| compound | space group | system | experimental value | functional | remark | result |
|---|---|---|---|---|---|---|
| Au$_3$In | No. 59 | - | - | r²SCAN | - | near-Fermi-level density of states (DOS, window half-width ≈ 0.2 eV) 0.291 states/eV per atom |
| ZrTiTa2Mo6 | Amm2 | -1% biaxial strain in the (001) plane | - | OFR2 | - | near-Fermi-level density of states (DOS, window half-width ≈ 0.2 eV) 0.854 states/eV per atom |
| HgMgTe$_2$ | No. 31 | pressure: 2 GPa | - | PET-MAD-S 1.6 (machine-learned potential) | - | atomic volume 33.0 Å3/atom |
| SSbSc$_2$ | No. 166 | - | - | GGA-PBEsol | - | near-Fermi-level density of states (DOS, window half-width ≈ 0.2 eV) 0.477 states/eV per atom; Fermi-surface average of v$_F$ 4.701 10⁵ m/s; modulus of rigidity (Hill average) 50.54 GPa; E$_{Hill}$ 127.2 GPa; single-crystal elastic constant C11 142.6 GPa; single-crystal elastic constant C12 43.94 GPa |
| Al$_2$As$_2$GaInSb$_2$ | No. 6 | +1.5% equibiaxial strain in (010), other strain components zero | - | HSE | - | calculated lowest direct bandgap 0.602 eV; strain energy 5.464 meV per atom; direction-averaged in-plane stress σ$_{ip}$ (positive for tension) 2.072 GPa |
| InSi$_3$W$_2$ | No. 99 | - | - | PET-OMat-S (machine-learned potential) | - | atomic volume 15.4 Å3/atom |
| aluminium monosulfide | No. 166 | - | - | LDA | without LO-TO splitting | highest phonon wavenumber at q = 0 (without LO–TO splitting) 499 cm-1 |
| CoPdAgIn | Pmmm | - | - | HSE | - | net magnetic moment μ 0.48 μ_B/atom |
| As$_2$BIn$_2$N | No. 8 | - | - | LDA | - | enthalpy of formation -0.16 eV per atom |
| Al$_3$As$_6$Ga$_2$In | No. 25 | - | - | AM05 | doubtful: it includes the strain energy of another functional's geometry | enthalpy of formation -0.33 eV per atom |
| Ca$_2$MgSTe$_2$ | No. 71 | - | - | BEEF-vdW | - | enthalpy of formation -1.53 eV per atom |
| iridium monoboride | No. 129 | - | - | GGA-PBEsol | - | near-Fermi-level density of states (DOS, window half-width ≈ 0.2 eV) 0.326 states/eV per atom; Fermi-surface average of v$_F$ 5.270 10⁵ m/s; Drude plasma energy ħω_p averaged over directions 5.156 eV; Drude ħω_p (ab-plane component) 5.774 eV; unscreened plasma frequency along c 3.616 eV; orientationally averaged ρλ figure of merit 11.32 10⁻¹⁶ Ω m² |
| Sr2CaSnTe2Se2 | P2/m | - | - | PET-MAD-S 1.6 (machine-learned potential) | - | polycrystalline transverse sound velocity 2.356 km s⁻¹; Debye characteristic temperature from elastic data 244.7 K |
| CuMgSe$_2$ | No. 8 | - | - | r²SCAN | - | lowest zone-center optical phonon frequency (negative if imaginary) 49.26 cm-1 |
| C$_2$GeTi$_3$ MAX phase | - | +1.6% (0001) biaxial strain | unstrained C2GeTi3 (P63/mmc): resistivity 26 μΩ cm (295 K), resistivity 28.6 μΩ cm (ceramic) | GGA-PBEsol | - | phonon-limited basal-plane resistivity at 300 K 14.50 μΩ cm; phonon-induced electrical resistivity in the c direction at 300 K 19.67 μΩ cm; total EPC strength λ 0.240; electronic MFP λ$_e$ (T = 300 K) 10.66 nm |
| CN$_2$Ta$_3$ | No. 189 | - | - | RPA@r²SCAN | - | enthalpy of formation -0.96 eV per atom |
| B4PAsSb2 | R3m | -0.5% uniaxial strain along [11-20] | - | DSH | - | calculated lowest direct bandgap 1.998 eV |
| Cr3Si-type PtTi$_3$ | - | -1% (111) biaxial strain | - | r²SCAN | - | lowest zone-center optical phonon frequency (negative if imaginary) 115.9 cm-1 |
| CdH$_6$Sr$_2$ | No. 225 | - | - | evGW0@r²SCAN | - | calculated VBM–CBM gap 2.87 eV |
| CaPZr | No. 129 | - | - | GGA-PBEsol | - | atomic volume 21.4 Å3/atom |
| ScNbAl4 | F-43m | - | - | optB88-vdW | - | enthalpy of formation -0.42 eV per atom |
| H$_2$K$_2$S | No. 15 | - | - | r²SCAN+SOC | - | enthalpy of formation -0.77 eV per atom |
| AuHSe | No. 2 | - | - | HSE06+D3(BJ) | - | calculated VBM–CBM gap 0.00 eV |
| SSeSr$_6$Te$_4$ | No. 12 | - | - | HSE | - | calculated VBM–CBM gap 2.49 eV |